B20 MnSi (P213)
functional: BEEF-vdW, with its ensemble's spread
ΔHf: -0.45 eV/atom
experimental value: formation enthalpy -58.8 kJ/mol (298 K)

RuB2-type OsB₂
functional: DFT-LDA
elastic stiffness c33: 832 GPa
elastic stiffness c44: 214 GPa
elastic stiffness c66: 206 GPa

trigonal Pb₅Ge₃O₁₁ (P3, trigonal)
functional: RPBE
cell parameter a: 10.673 Å
cell length c: 11.228 Å
experimental value: a = 10.19, c = 10.624 Å (ferroelectric, trigonal P3)

orthorhombic AgCs₂F₄ (Cmce, orthorhombic)
functional: r2SCAN meta-GGA
μ_spin(Ag): 0.55 Bohr magnetons

3R-CuLaO₂
functional: r2SCAN meta-GGA
volume per atom: 18.1 Å^3/atom
experimental value: volume 18.10 Å³/atom (diffraction)

β-NaFeO2-type ZnGeN₂
functional: RPBE
computed E_gap: 1.56 eV
experimental value: band gap 3.4 eV (vapor-liquid-solid grown, photoluminescence)

tetragonal Sn₂ZnK₂Se₆ (P4/ncc, tetragonal)
functional: B3LYP
cell parameter a: 8.653 Å
cell length c: 20.163 Å
experimental value: a = 8.151, c = 19.57 Å (293 K, diffraction)

szomolnokite (FeSO₄·H₂O) (C2/c, monoclinic)
functional: r²SCAN0
B0: 52 GPa
experimental value: bulk modulus 45 GPa (high-pressure diffraction)

tetragonal TlSe (I4/mcm, tetragonal), on the r2SCAN+rVV10 structure
functional: PBEsol with ACBN0's U's
computed E_gap: 0.16 eV
experimental value: band gap 0.74 eV (298 K)

skutterudite Ru₄LaP₁₂
functional: r²SCAN0
cell parameter a: 8.023 Å
experimental value: a = 8.06 Å (filled skutterudite, high-pressure synthesis)

Heusler GaNbNi₂ (Fm3̄m, cubic)
functional: rev-vdW-DF2
cell parameter a: 5.957 Å
experimental value: a = 5.956 Å (experimental value quoted from Waki et al.)

monoclinic ZrCl₄ (P2/c, monoclinic)
functional: BEEF-vdW, with its ensemble's spread
ΔHf: -1.97 eV/atom
experimental value: formation enthalpy -233 kcal/mol (298 K)

Mo2N (I41/amd)
functional: OFR2
ΔHf: -0.37 eV/atom
experimental value: formation enthalpy -69.61 kJ/mol, or -0.2405 eV/atom (powder, 298 K, combustion calorimetry)

Cu
functional: DFT (PBE)
cell parameter a: 3.629 Å
experimental value: a = 3.61 Å (cubic)

tetragonal Au₂Zr (I4/mmm, tetragonal)
functional: HSE06+D3
cell parameter a: 3.506 Å
cell length c: 8.689 Å
experimental value: a = 3.53 Å (MoSi2 type)

trigonal Bi₂SrO₆ (P3̄1m, trigonal)
functional: LAK
ΔHf: -1.44 eV/atom